evGW0@PBEsol gives Cu2 Ga2 O3 S1 (space group Cm, #8) (cell parameters taken from Cu₂In₂SO₃) a computed direct gap E_g,dir of 1.627 eV.
vdW-DF-C09 predicts that P2 Sr1 Zn2 (space group P3̄m1, #164) (under 3 GPa pressure) has a computed direct gap E_g,dir of 1.035 eV. In experiments on P2 Sr1 Zn2 (P-3m1) at ambient pressure, the smallest direct gap is 1.89 eV (powder, diffuse reflectance).
DFT-r2SCAN gives Au1 Cs3 Rb2 Sb2 (space group R3̄m, #166) a computed direct gap E_g,dir of 1.693 eV.
rVV10 gives O8 Ti1 W2 (space group P3̄m1, #164) a computed direct gap E_g,dir of 2.500 eV.
DFT-r2SCAN predicts that Cu2 Se3 Si1 (space group Cmc2₁, #36) has a computed direct gap E_g,dir of 0.987 eV.
MS-PBEl predicts that HgSbO2F (space group P21/m) (on the lattice of CdSbO2F) has a computed direct gap E_g,dir of 1.163 eV.
r2SCAN+rVV10 predicts that F6 Ge1 Li2 (space group P3̄1m, #162) (cell parameters taken from Li₂SnF₆) has a computed direct gap E_g,dir of 7.151 eV.
Hartree-Fock predicts that AlGa5N6 (space group R3) has a computed direct gap E_g,dir of 11.21 eV.
MS-PBEl predicts that CsKZrF6 (space group P312) has a computed direct gap E_g,dir of 7.450 eV.
DFT-HSE06 gives In2 O3 S3 Si2 (space group P1, #1) (uniaxial strain ε = -2% along [001]) a computed direct gap E_g,dir of 2.842 eV, a strain energy of 2.065 meV/atom and a uniaxial tensile stress (negative in compression) of -1.969 GPa.
r2SCAN0 predicts that K3BiTe4 (space group I-43m) (on the lattice of K3SbTe4) has a computed direct gap E_g,dir of 1.014 eV.
DFT-HSE06 gives Ge3 S2 Sn2 Te3 (space group Cm, #8) (uniaxial strain ε = +0.5% along [100]) a computed direct gap E_g,dir of 0.829 eV, a strain energy of 0.054 meV/atom and a uniaxial tensile stress (negative in compression) of 0.127 GPa.
mBJ predicts that Hg1 Na1 S4 Sb1 (space group I4̄, #82) has a computed direct gap E_g,dir of 2.713 eV.
MVS gives Mg3Nb2O8 (space group C2/m) (-1.5% uniaxial strain along [001]) a computed direct gap E_g,dir of 5.223 eV.
r2SCAN50 predicts that S2 Se3 Sn5 (space group I4/mmm, #139) (cell parameters taken from Pb₅S₂Se₃) (remark: doubtful: the cells may differ in a second way, such as a distortion that only some of them made, so their differences needn't come from the stated change) has a computed direct gap E_g,dir of 1.486 eV.
DD-PBE0 predicts that Li1 Na1 Ra1 Se4 Sn1 (space group I4̄, #82) (uniaxial strain ε = +1.2% along [001]) has a computed direct gap E_g,dir of 3.329 eV.
PBE0 predicts that Be1 Cd1 Hg1 Se3 (space group Imm2, #44) has a computed direct gap E_g,dir of 1.913 eV.
TM gives K2 Se4 Ta1 Tl1 (space group I4̄2m, #121) a computed direct gap E_g,dir of 2.137 eV.
TM gives antiperovskite Mg₃NSb (under 10 GPa pressure) a computed direct gap E_g,dir of 0.815 eV. Experimentally, Mg3NSb (Pm-3m) has a smallest direct gap of 1.3 eV (film, 295 K, optical absorption onset).
DFT-HSE06 predicts that Br3 Zn1 (space group C2, #5) has a computed direct gap E_g,dir of 3.736 eV and an orientationally averaged effective hole mass (harmonic average) of 2.603 m_e.
mBJ predicts that Li1 Lu1 Ni1 Sn1 (space group F4̄3m, #216) ((001) biaxial strain, ε = +2%) has a computed direct gap E_g,dir of 0.772 eV.
evGW0@r2SCAN gives Nb2 O8 Pb3 (space group R3̄m, #166) (cell parameters taken from Ba₃Nb₂O₈) a computed direct gap E_g,dir of 4.409 eV.
DFT-HSE06 gives Au1 Cs1 K1 P1 (space group P2₁/m, #11) a computed direct gap E_g,dir of 1.337 eV.
DFT-r2SCAN predicts that K1 Sc1 Se1 Te1 (space group R3m, #160) has a computed direct gap E_g,dir of 1.750 eV.